rhombohedral TlK2AsI6 (R3, #146) by DFT-PBEsol → computed smallest direct gap 1.134 eV
AgCu2SbO4 (I-42m) by DFT-HSE06 → computed smallest direct gap 0.209 eV
monoclinic In2HgSe2Te2 (C2, #5) by DFT-HSE06 → computed smallest direct gap 1.210 eV
orthorhombic Sn2CaSe3 (Immm, #71) by DFT-r2SCAN → computed smallest direct gap 0.874 eV
tetragonal HgNaSbS4 (I-4, #82) by DFT-PBEsol → computed smallest direct gap 1.652 eV
cubic AlLiCs2Cl6 (Fm-3m, #225), under an applied pressure of 1.5 GPa by evGW0@r²SCAN → computed smallest direct gap 7.241 eV
orthorhombic Be2C3 (Pnnm, #58), +2.4% axial strain in the [010] direction by DFT-HSE06 → computed smallest direct gap 3.032 eV
tetragonal AgCaPO4 (I-4, #82) by PBE0 → computed smallest direct gap 5.332 eV
cubic Li2O (Fm-3m, #225), +0.8% axial strain in the [110] direction by DFT-HSE06 → computed smallest direct gap 7.064 eV
trigonal Mo2TiSiC4 (P3m1, #156) by LAK (remark: doubtful: the gap is so narrow that the bands may be crossed or inverted) → computed smallest direct gap 0.202 eV
monoclinic PbSn2Ca3Te6 (C2/m, #12), (001)-plane biaxial strain: -0.5% by DFT-HSE06 → computed smallest direct gap 0.728 eV, energy relative to the unstrained cell 0.450 meV/atom, mean in-plane stress, positive in tension -0.443 GPa
hexagonal LaHI2 (P63/mmc, #194) by rVV10 → computed smallest direct gap 2.805 eV
rhombohedral Zn2HgCdTe4 (R3m, #160) by B1WC → computed smallest direct gap 1.014 eV
tetragonal V2LuYO8 (I-4, #82) by DFT-HSE06 → computed smallest direct gap 4.429 eV, hole mass (harmonic mean over directions) 2.239 m_e, shear modulus (Hill average) 66.29 GPa, Young's modulus (Hill average) 174.3 GPa, elastic constant C11 266.2 GPa, elastic constant C12 127.3 GPa
monoclinic SnZrCa2N4 (P2/m, #10), under an applied pressure of 4 GPa by evGW0@PBEsol → computed smallest direct gap 2.270 eV
rhombohedral Zn3CdO4 (R3m, #160), under an applied pressure of 3 GPa by DD-r²SCANH → computed smallest direct gap 2.132 eV [experiment: Zn3CdO4 (alloy, P63mc): band gap 2.46 eV (film, near-band-edge luminescence)]
orthorhombic Hf2SnSiO8 (Cmmm, #65), fixed SnGe2SiO8 cell by evGW@r²SCAN → computed smallest direct gap 5.181 eV
monoclinic BAl3P3As (Pm, #6) by mTASK → computed smallest direct gap 1.579 eV
cubic PtHfSi (F-43m, #216), -1% axial strain in the [001] direction by DFT-HSE06 → computed smallest direct gap 2.707 eV
TeCl3 (Cm), at 2 GPa by LDA+SOC → computed smallest direct gap 2.478 eV
trigonal Mg3HgSe3Te (P3m1, #156), (11-20)-plane biaxial strain: +1.2% by PBEsol+D3 → computed smallest direct gap 0.693 eV
cubic PbCaF6 (Fm-3m, #225), under an applied pressure of 4 GPa by DFT-HSE06 → computed smallest direct gap 6.362 eV
Sr3Sc2Li2O5Se2 (I4/mmm) by DFT-r2SCAN → computed smallest direct gap 3.818 eV
trigonal Pd2SrRaO6 (P3m1, #156) by DFT-HSE06 → computed smallest direct gap 3.588 eV
Cu2ZnSnS3Se (P1), +2% uniaxial strain along [010] by r²SCANh → computed smallest direct gap 0.993 eV
InAl2B2N5 (Imm2) by DSH → computed smallest direct gap 4.273 eV
ScAg3As2O8 (C2/m) by DFT-HSE06 → computed smallest direct gap 2.836 eV
Sn2H3Br (Cmcm) by r²SCAN+rVV10 → computed smallest direct gap 1.222 eV
tetragonal GaAgSiSe4 (I-4, #82) by DFT-HSE06 → computed smallest direct gap 2.905 eV
rhombohedral Pb4SSe2Te (R3m, #160), (11-20)-plane biaxial strain: +3% by r²SCANh → computed smallest direct gap 1.385 eV, energy relative to the unstrained cell 9.884 meV/atom, mean in-plane stress, positive in tension 1.696 GPa
rhombohedral YNaS2 (R3m, #160) by WC → computed smallest direct gap 2.899 eV
SnSb4Te7 (P-3m1) by OFR2 → computed smallest direct gap 0.238 eV